Experiment gives Ni (Fm-3m) a C12 of 147 GPa (single crystal, bulk value, ultrasonic), a C44 of 118 GPa (fcc, single crystal, 298 K) and an ordered moment of 0.62 μB (for Ni, neutron scattering). At the DFT (PBEsol) level, Ni in Fm-3m shows an elastic stiffness constant C12 of 183.3 GPa, an elastic stiffness constant C44 of 149.0 GPa and a largest on-site spin moment of 0.628 μ_B.